DFT results

## zinc-blende InP in F-43m, +1% uniaxial strain along [111]
DFT-PBEsol results
V/N: 25.5 Å3/atom
expt.: unstrained InP (F-43m): volume = 25.03 Å³/atom (diffraction)

## Ca2Au2Pb in P4/mbm, +2% uniaxial strain along [110]
DFT (LDA) results
density of states within about 0.2 eV of the Fermi energy: 0.441 states/eV per atom

## Ta2C in Fd-3m
DFT-PBEsol results
remark: doubtful: it includes the strain energy of another functional's geometry
enthalpy of formation: -0.50 eV atom⁻¹
expt.: Ta2C (P-3m1): formation enthalpy = -210 kJ/mol (298.15 K)

## ordered ScTa0.5Nb0.5O4 in I-4, -3% biaxial strain in (001), no Poisson relaxation
DFT-r2SCAN results
CBM effective mass: 2.99 m₀

## HgAuPd2 in Fm-3m
DFT-PBEsol results
remark: doubtful: the cell is unstable against strain in DFT
single-crystal elastic constant C11: 150.0 GPa
single-crystal elastic constant C12: 176.8 GPa
single-crystal elastic constant C44: 95.28 GPa

## ScInO3 in R3c
DFT-r2SCAN results
CBM effective mass: 0.40 m₀

## B2 ScMg in Pm-3m, +1.6% axial strain in the [110] direction
DFT-PBE results
V/N: 23.5 Å3/atom

## BiSrBa in Imm2
DFT-PBEsol results
V/N: 40.7 Å3/atom

## GdEuReC2 in Pnma
PBE+U results
a-axis length: 6.720 Å
unit-cell parameter b: 5.295 Å
c-axis lattice parameter: 10.38 Å

## PdPbS2 in Imma
DFT-r2SCAN results
a-axis length: 6.484 Å
unit-cell parameter b: 11.60 Å
c-axis lattice parameter: 4.765 Å
density: 7.004 g cm⁻³
average nearest-neighbour interatomic distance: 2.463 Å
d_min(Pd–first shell): 2.341 Å

## ordered In0.5Ga0.25Al0.25P0.5As0.5 in Pm, (010) plane strained biaxially by +1.2%
DFT-PBE results
a-axis length: 6.857 Å
unit-cell parameter b: 4.081 Å
c-axis lattice parameter: 7.238 Å
density: 4.413 g cm⁻³
average nearest-neighbour interatomic distance: 2.481 Å
d_min(As–first shell): 2.490 Å

## 3R-tungsten disulfide in R3m, (0001) plane strained biaxially by -2.4%
PET-OMAD-S+D3(BJ) (machine-learned potential) results
strain energy Es: 20.75 meV/atom
avg. in-plane stress (+ = tension): -8.775 GPa

## orthorhombic bismuth sulfide, keeping the Bi2Se3 lattice
HSE06@PBE results
theoretical bandgap energy: 2.01 eV
expt.: unstrained Bi2S3 (Pnma): band gap = 1.29 eV (powder, diffuse reflectance)

## ordered Zn0.5Cd0.5S0.5Se0.5 in Pm, +2% axial strain in the [010] direction
Stillinger-Weber (force field) results
strain energy Es: 2.813 meV/atom
σ_uniaxial (tensile > 0): 1.903 GPa

## ordered MgGa0.5Al1.5O4 in C2/m, (100) plane strained biaxially by -1.6%
HSE06@PBE results
theoretical minimum direct band gap: 5.689 eV

## W2Ta3C5 in Immm, +1% biaxial strain in (001), no Poisson relaxation
DFT-r2SCAN results
density of states within about 0.2 eV of the Fermi energy: 0.396 states/eV per atom